Calculated properties

1. glaserite-type thallium molybdate: DFT (r2SCAN) high-frequency dielectric constant 4.41
2. Cu2Ga2Te3Se [C2]: DFT (r2SCAN) ρ 5.84 g/cc, energy above the convex hull of competing phases 12 meV per atom, cohesive energy of the solid 3.24 eV/atom
3. K2LiAsF6 [Fm-3m]: DFT (r2SCAN) ΔEf -2.71 eV/atom
4. CsAg2HS2 [P3m1]: DFT (r2SCAN) calculated VBM–CBM gap 0.72 eV
5. Cs2NaSbF6 [Fm-3m]: DFT (r2SCAN) net magnetic moment μ 0.00 Bohr magnetons per atom
6. Pb2SnF6 [P2/c]: r2SCAN+rVV10 calculated VBM–CBM gap 3.65 eV
7. Nb6SnSb [Pm-3]: DFT (r2SCAN) ΔEf -0.30 eV/atom
8. LuRu3Si2 [P6/mmm]: a learned potential, which relaxed it where DFT didn't MLIP-relaxed volume 15.57 Å³ per atom, E_form (relaxed and evaluated with an ML potential) -0.604 eV/atom, energy above hull after MLIP-only relaxation 130 meV per atom
9. germanium diphosphide [Pbam]: DFT (r2SCAN) net magnetic moment μ 0.00 Bohr magnetons per atom
10. TiNbC2 [R-3m]: linear response in PBEsol λ 0.51
11. paraelectric LiNbO3 [R-3c]: hybrid DFT (HSE06) net magnetic moment μ 0.00 Bohr magnetons per atom
12. LiYS2 [R-3m]: r2SCAN with independent particles and HSE06's gap, at long wavelengths long-wavelength birefringence in the independent-particle approximation 0.084, static refractive index in the independent-particle approximation 2.30
13. LuOs2Si2 [I4/mmm]: r2SCAN, from the optical spectrum intraband plasma frequency 4.74 eV
14. half-Heusler TiRuSb [F-43m]: DFT (r2SCAN) current spin polarisation (positive for majority spin) -75 %, smallest principal value of the plasma frequency tensor 3.46 eV, plasma frequency maximized over polarization directions 3.46 eV, product of bulk resistivity and electron mean free path 13.4 10⁻¹⁶ Ω m², ρλ figure of merit along the optimum axis 13.4 10⁻¹⁶ Ω m², ρ0λ along the worst transport axis 13.4 10⁻¹⁶ Ω m²
15. Ac2CdSe4 [Fd-3m]: r2SCAN+rVV10 atomic volume 34.5 Å³ per atom
16. antiperovskite lithium oxybromide [Pm-3m]: r2SCAN, of the electrons alone, at long wavelengths refractive index 1.831, optical birefringence 0.000
17. LiBaBr3 [Ama2]: DFT (r2SCAN) ΔEf -2.21 eV/atom
18. YSiH [Cmcm]: DFT (r2SCAN) net magnetic moment μ 0.00 Bohr magnetons per atom
19. NaZr2N3 [Cm]: DFT (r2SCAN) net magnetic moment μ 0.00 Bohr magnetons per atom
20. Ge2ON2 [Cmc21]: G0W0 from r2SCAN (with r2SCAN's spin-orbit coupling added) minimum vertical band gap from one-shot GW with spin-orbit coupling 5.18 eV, lowest direct bandgap relative to the fundamental bandgap (one-shot GW with spin-orbit interaction) 0.15 eV
21. KNaMg2F6 [R3]: DFT (r2SCAN) calculated VBM–CBM gap 7.72 eV
22. LiRu2Sb [Fm-3m]: DFT (r2SCAN) atomic volume 14.4 Å³ per atom
23. Li19Cu6Cl17 [Cmmm]: optB86b-vdW atomic volume 16.0 Å³ per atom
24. Li4Br3(ClO2)3 [Pm]: r2SCAN+rVV10 atomic volume 20.0 Å³ per atom
25. magnesium tantalate [P42/mnm]: G0W0 from r2SCAN minimum direct G0W0 band gap (r2SCAN starting point) 4.84 eV, Eg,dir − Eg (G0W0 on r2SCAN) 0.05 eV [experiment: band gap = 4.28 eV (absorption edge in optical transmission)]
26. Cs4Na3Ac7O14 [R3m]: DFT (r2SCAN) ε(0) 20.1
27. Cs2HgO2 [I4/mmm]: r2SCAN+rVV10 ΔEf -1.20 eV/atom
28. Zr2Rh [I4/mcm]: r2SCAN+rVV10 atomic volume 19.7 Å³ per atom
29. Sn6SiO8 [F-43m]: an independent-particle absorption spectrum (r2SCAN+rVV10, shifted to HSE06's gap) refractive-index anisotropy at 589 nm 0.000, n at 589 nm 2.42, calculated offset of the absorption edge above Eg 0.57 eV
30. C15 ThOs2: DFT (PBEsol) bulk resistivity at room temperature 93.5 uOhm cm
31. Zr2HCl4 [Pm]: optB86b-vdW net magnetic moment μ 0.00 Bohr magnetons per atom
32. Au2SbP2 [C2/m]: DFT (r2SCAN) ΔEf -0.14 eV/atom